First-principles data

Al2B3N2P3 [#8], -1.5% [010] uniaxial strain
functional: LDA
d_max from N to its first coordination shell: 1.923 angstrom
mean strain normal to the load axis: 0.277 %

CuBr2 [#164]
functional: PBE
calculated energy band gap: 0.00 eV

Mg2PtGa [#216]
functional: PBE
calculated density: 7.840 g/cc
nearest-neighbor distance averaged over all atoms: 2.783 angstrom
a: 6.428 angstrom
⟨dNN⟩ (Mg site, 8-fold coordination): 2.783 angstrom

NiTe2, sheet
functional: PBEsol
remark: without LO-TO splitting
maximum zone-center phonon frequency (no LO-TO splitting): 245 1/cm

CdHgS2 [#115]
functional: PW91
lowest optical-branch frequency at the BZ center (negative for an imaginary mode): 34.60 1/cm

ZrAl2 [#191]
functional: PBE
basal-plane ρλ: 21.66 10⁻¹⁶ Ω m²
c-axis resistivity–mean free path product: 7.697 10⁻¹⁶ Ω m²

HfPbSiGeO8 [#44]
functional: PBE
calculated lowest direct bandgap: 0.571 eV

Tl2Ga2Se3Te [#156], -2.4% [11-20] uniaxial strain
functional: PBE+D3(BJ)
a: 4.020 angstrom
unit-cell parameter c: 16.45 angstrom
calculated density: 6.690 g/cc
nearest-neighbor distance averaged over all atoms: 2.636 angstrom
minimum distance from Tl to its nearest neighbors: 2.705 angstrom
d_max from Tl to its first coordination shell: 2.866 angstrom

B1 VC
functional: PBE
atomic volume: 9.0 Å³ per atom
measured: volume = 9.14 Å³/atom (diffraction)

B2 WMo [#221]
functional: PBEsol
electronic DOS in a window of about ±0.2 eV centered on the Fermi energy: 0.535 states/eV per atom
total-energy difference E − E_Ama2: -101.8 meV per atom

Ga2B2N3As [#25]
functional: r2SCAN+rVV10
me*: 0.36 m_e

Cd2SeTe [R-3m]
functional: PBE
atomic volume: 26.5 Å³ per atom

Ag2ClBr [#166], biaxial ε∥ = +1.5%, (0001) plane
functional: PBE
elastic strain energy: 1.049 meV per atom
mean in-plane stress σ∥ (positive = tensile): 0.508 GPa

α-cristobalite SiO2 [P41212], at 6 GPa
functional: PBE
remark: without LO-TO splitting
maximum zone-center phonon frequency (no LO-TO splitting): 1094 1/cm
measured: SiO2 (P41212) at ambient pressure: highest zone-centre phonon = 1196 cm⁻¹ (powder, infrared spectroscopy)

Hf3Zr2Se10 [#164], biaxial ε∥ = +0.5%, (0001) plane
functional: HSE06@PBE
calculated energy band gap: 0.99 eV

In4GaP5 [#119]
functional: HSE06
calculated lowest direct bandgap: 1.351 eV
measured: Ga0.2In0.8P (alloy, F-43m): band gap = 1.54 eV (single crystal, 300 K, direct, absorption)

VGe3 [Pm-3n], +2.4% uniaxial strain along [111], other dimensions held
functional: PBEsol
net spin moment: 0.41 μB per atom

Mn3Al [#139], +2% biaxial strain in (001), no Poisson relaxation
functional: PBEsol
nearest-neighbor distance averaged over all atoms: 2.559 angstrom
minimum distance from Al to its nearest neighbors: 2.559 angstrom
d_max from Al to its first coordination shell: 2.706 angstrom

Al2AsSb [#160], cell parameters taken from Ga2AsSb
functional: PBEsol
calculated lowest direct bandgap: 0.636 eV

cubic ZrO2 [Fm-3m]
functional: mBJ
me*: 1.06 m_e

Cd2Si2As3I3 [#8]
functional: rev-vdW-DF2
atomic volume: 26.9 Å³ per atom

TaNbO5 [Pm], +1.5% uniaxial strain along [001]
functional: PBE
d_max from Nb to its first coordination shell: 2.294 angstrom
mean strain normal to the load axis: -0.652 %

10H-ZnS [P63mc]
functional: PBE
a: 3.848 angstrom
unit-cell parameter c: 31.45 angstrom
calculated density: 4.011 g/cc
nearest-neighbor distance averaged over all atoms: 2.357 angstrom
measured: a = 3.824, c = 31.2 Å (wurtzite 10H); ZnS (phase not stated): density = 4.079 g/cm³ (300 K)

Ti2Mo2VN5 [#107]
functional: PET-OMat-S (machine-learned potential)
formation energy: -1.00 eV atom⁻¹